Computed values

| compound | symmetry | system | method | remark | magnetic moment per atom [μ_B/atom] | observed |
|---|---|---|---|---|---|---|
| intermetallic FeCoNi | I4mm | - | DFT (LDA) | - | 1.59 | Fe0.333Co0.333Ni0.333 (alloy, Fm-3m): saturation moment per atom = 1.702 μB (5 K, SQUID magnetometry) |
| titanium chromium nitride (TiCrN2) | P4/mmm | (110) surface plane, 8.3 Å film | DFT-PBE | - | 0.68 | - |
| tetragonal FeTe | P4/nmm | sheet, 2 layers | PBE+D3(BJ) | - | 1.02 | - |
| CoCu | C2/m | (100) surface, 4.1 Å film | DFT-PBE | - | 0.85 | - |
| TiIn3O6 | R3 | - | RPBE | - | 0.05 | - |
| B2 FeCo | Pm-3m | (110) surface plane, 10.0 Å film | DFT-PBE | - | 2.25 | - |
| L10 NiPt | P4/mmm | - | DFT-PBE | - | 0.49 | NiPt (disordered, Fm-3m): saturation moment per atom = 0.25 μB (disordered, vibrating sample magnetometer) |
| tolbachite (CuCl2) | - | two-dimensional structure, 1 layer | PBE+D3(BJ) | - | 0.33 | - |
| potassium iron arsenide (KFe2As2) | I4/mmm | (101) surface plane, 7.1 Å film | DFT-PBE | - | 0.64 | - |
| MnFeNi2 | I-4m2 | - | DFT-PBEsol | - | 1.83 | - |
| 2H-VS2 | - | two-dimensional structure, 1 layer | PBE+D3(BJ) | - | 0.32 | - |
| hcp Ni | - | (0001) surface plane, 12.1 Å film | WC | - | 0.63 | - |
| FeCo2 | P-3m1 | (0001) surface, 18.5 Å film | DFT-PBE | - | 1.95 | - |
| Co | - | (111)-oriented slab, about 8 Å thick, with Pd for the outermost Co | DFT-PBE | - | 0.96 | - |
| MnI2 | P-3m1 | sheet, 1 layer | HSEsol | not the ground state | 1.67 | - |
| CoPtNi | Imm2 | (010) surface, 5.4 Å film | DFT-PBE | doubtful | 0.67 | - |
| chromium silicide (Cr3Si) | Fm-3m | (110) surface plane, 8.0 Å film | DFT-PBEsol | doubtful | 0.41 | - |
| VO2 | - | (100) film, about 9 Å thick, with Se for the outermost O | DFT-PBEsol | - | 0.33 | - |
| hafnium vanadium oxide (HfVO4) | - | (010)-oriented slab, about 13 Å thick ({110} on the underlying tetragonal axes) | DFT (LDA) | - | 0.17 | - |
| L12 PdFe3 | Pm-3m | (111) surface plane, 6.5 Å film | WC | - | 2.25 | - |
| niobium chromium carbide (NbCrC) | P4/nmm | (100) surface plane, 6.2 Å film | DFT-PBEsol | - | 0.14 | - |
| cesium molybdenum thallium fluoride (Cs2MoTlF6) | Fm-3m | (110) surface plane, 6.8 Å film | DFT-PBE | - | 0.30 | - |
| intermetallic WMoIrCo5 | Amm2 | - | DFT (LDA) | - | 0.00 | - |
| L10 NiPd | P4/mmm | (110) surface plane, 11.3 Å film | DFT-PBEsol | - | 0.56 | - |